First-principles data

[LAK] ZrPdSn (F-43m), neutral Sn vacancy, 24-atom cell, from the pure elements (remark: doubtful: it includes the strain energy of another functional's geometry): defect formation energy = 3.81 eV
[DFT-HSE06] A-type Sc2O3(0001) surface, d_slab = 11.1 Å: electron affinity = 2.40 eV
[DFT (LDA)] Mg2SnCdSe4 (P4/mmm), In substituting for Cd, 1 in 4: density of states within about 0.4 eV of the Fermi level = 0.105 states/eV per atom
[DFT-PBEsol] Hf2Ge (I4/mcm), Zr substitutional on Hf (Zr_Hf), 25% Zr-doped: density of states within about 0.4 eV of the Fermi level = 0.462 states/eV per atom
[PBE0] TiVP4O14 (P1), neutral O interstitial (O_i), 40 atoms/cell: computed gap between filled and empty levels = 3.659 eV, net spin moment of the cell = 2 μB, largest spin moment on one atom = 0.806 μB
[DFT-r2SCAN] MgInAl10 (C2/m): computed band gap = 0.00 eV
[DFT-PBEsol] CdZn4Te5 (Cm): volume = 29.1 Å³/atom
[DFT-PBE] TaSe2, Cl substituting for Se in a sheet, 12.5% Cl: density of states within about 0.4 eV of the Fermi level = 0.469 states/eV per atom
[MACE-MPA-0 (machine-learned potential)] KFeCl4 (P21/c): shear modulus (Hill average) = 3.84 GPa, Young's modulus (Hill average) = 10.19 GPa, Poisson's ratio (Hill average) = 0.326
[DFT-PBE] Be4ReGa (F-43m): density of states within about 0.4 eV of the Fermi level = 0.479 states/eV per atom
[DFT-r2SCAN] NbO2(001) surface (C2/m), d_slab = 18.9 Å (remark: doubtful: it includes the strain energy of another functional's geometry): surface energy = 1.20 J/m2
[GW (G0W0 from PBE)] Sn2SiGeO8 (Pm): computed band gap = 2.85 eV
[DFT-r2SCAN] alpha-GeSe (Pnma), two-dimensional structure, number of layers: 3: electron affinity = 3.62 eV; vs lab value: GeSe (Pnma): electron affinity = 4.27 eV (ionisation energy less the band gap)
[RPBE] cubic SrTiO3 (Pm-3m), neutral Sr vacancy defect (Vac_Sr), 40 atoms/cell: largest spin moment on one atom = 0.000 μB
[DFT-r2SCAN] LaY (R3m), neutral La vacancy defect (Vac_La) (site 1 of 3), in the yttrium-rich limit, using a cell of 24 atoms: defect formation energy = 1.84 eV
[DFT (LDA)] rhombohedral Bi2Se3 (R-3m), two-dimensional structure, number of layers: 2: electron affinity = 5.45 eV
[HSE06@PBE] InGaN2 (P-4m2), neutral In vacancy, 32-atom cell: net spin moment of the cell = 3 μB, largest spin moment on one atom = 0.230 μB
[DFT-PBE] ScGa2AlO6 (R3), neutral antisite Ga on the Al sublattice (Ga_Al), 40 atoms/cell: mean outward shift of the defect site's first shell of neighbours = 0.062 Å, largest shift of a host atom = 0.075 Å
[DFT-PBEsol] Li2Fe2PAs (P4mm), neutral Fe-on-As antisite, 24-atom cell: density of states within about 0.4 eV of the Fermi level = 0.638 states/eV per atom, spin polarisation near the Fermi level = -8.63 %, net spin moment of the cell = 5.873 μB, largest spin moment on one atom = 2.453 μB
[Stillinger-Weber (force field)] Hg3Zn2SeTe4 (Cm): shear modulus (Hill average) = 17.51 GPa, Young's modulus (Hill average) = 46.96 GPa, Poisson's ratio (Hill average) = 0.341, longitudinal speed of sound in a polycrystal = 3.163 km/s, transverse speed of sound in a polycrystal = 1.552 km/s, elastic Debye temperature = 166.6 K
[DFT-PBE] HfZrTiSnS8, sheet: hole mass (harmonic mean over directions) = 0.353 m_e
[DFT-PBEsol] La2AlGaO6 (R-3): energy of mixing from LaGaO3 and LaAlO3 in the R-3c structure = 3.872 meV/atom
[DFT-r2SCAN] Y2Sc5InN8 (C222), Mg substitutional on Sc (Mg_Sc) (site 4 of 4), 1-in-10 replacement: lattice constant a = 6.569 Å, lattice constant b = 9.205 Å, lattice constant c = 6.583 Å, mean distance from the doped site to its 6 nearest neighbours = 2.346 Å, change in volume per atom = -0.216 %
[MACE-MPA-0 (machine-learned potential)] MgGeO3 (C2/m), neutral O vacancy defect (Vac_O) (next to 3 Ge and 1 Mg), 30-atom supercell, elemental reference states: defect formation energy = 4.32 eV
[DFT (LDA)] ZrOS (P3m1), two-dimensional structure, number of layers: 2 (remark: doubtful): ionization energy = 3.56 eV
[r2SCAN+D3(BJ)] CdGeBr6 (R3), two-dimensional structure, number of layers: 2: electron affinity = 5.42 eV
[MACE-MPA-0 (machine-learned potential)] KIn3 (Fm-3m): volume = 30.0 Å³/atom
[DFT-r2SCAN] TaNbW5Mo (R3m), neutral W vacancy defect (Vac_W) (next to 1 Mo, 1 Nb, 3 Ta and 9 W), 32 atoms/cell: mean outward shift of the defect site's first shell of neighbours = -0.025 Å, largest shift of a host atom = 0.088 Å
[PET-MAD-S 1.6 (machine-learned potential)] S-phase MgCuAl2: energy of formation = -0.18 eV/atom; vs lab value: formation enthalpy = -63.3 kJ/mol
[DFT-PBE] TaNbO5 (Pmm2): lattice constant a = 3.849 Å, lattice constant b = 7.392 Å, lattice constant c = 6.246 Å
[DFT-PBE] Mo2CoS4 (C2/m): density of states within about 0.2 eV of the Fermi level = 0.537 states/eV per atom
[HSE06@PBE] RbGa3 (I-4m2) (remark: doubtful: the k-points may have missed a band edge, or a crossing of bands): computed band gap = 0.54 eV